Formula & Symmetry & System & Method & Result & experimental value \\
\hline
monoclinic Y2O2(O2) & C2/m & - & derived from r2SCAN and from diffusion Monte Carlo on cohesion (with LDA's fixed nodes) & cohesive energy per volume by diffusion Monte Carlo 0.512 eV/Å³ & - \\
wurtzite indium arsenide & - & - & r2SCAN+rVV10 & volume 28.1 Å³ per atom & InAs (F-43m): volume 27.79 Å³/atom (diffraction) \\
(100) zinc-blende magnesium telluride surface & - & - & DFT-r2SCAN & surface energy 0.55 J/m² & - \\
MgHg2CdTe4 & I-42m & - & HSE06 with spin-orbit coupling & calculated band gap 0.82 eV & - \\
tetragonal CaAg2SnS4 & P-42m & - & AFQMC on cohesion (with the RPA's size correction) & cohesive energy by AFQMC 3.657 eV per atom; share of the cohesive energy that comes from correlation 41 % & - \\
Cr6O11 & P-1 & (103) surface & DFT-r2SCAN & surface energy 1.23 J/m² & - \\
rhombohedral Rb6Na2MnW6O24·12H2O & R-3m & - & r2SCAN+U+rVV10 & shear modulus 12 GPa; Young's modulus 33 GPa & - \\
tetragonal Ba2SeO5 & I4mm & - & derived from diffusion Monte Carlo on cohesion (with LDA's fixed nodes) and from the RPA on formation and cohesion (on r2SCAN's orbitals) & shortfall of the RPA's cohesive energy 0.17 eV per atom & - \\
(001) tetragonal MgHgCd2Se4 surface & I-42m & - & r2SCAN+rVV10 & surface energy 0.59 J/m² & - \\
monoclinic CsBaPO4 & P21/m & - & DFT-r2SCAN & net moment 0.00 μB per atom & - \\
Al4SiC4 & Pnma & - & G0W0@r2SCAN, before the exciton & calculated band gap by G0W0, before the exciton 2.33 eV & - \\
gamma-orthorhombic boron & - & - & DFT-r2SCAN & shear modulus 247 GPa; Young's modulus 544 GPa & B (phase not stated): shear modulus 201 GPa (ceramic, ultrasonic velocity), Young's modulus 380 GPa (fiber, along fiber axis) \\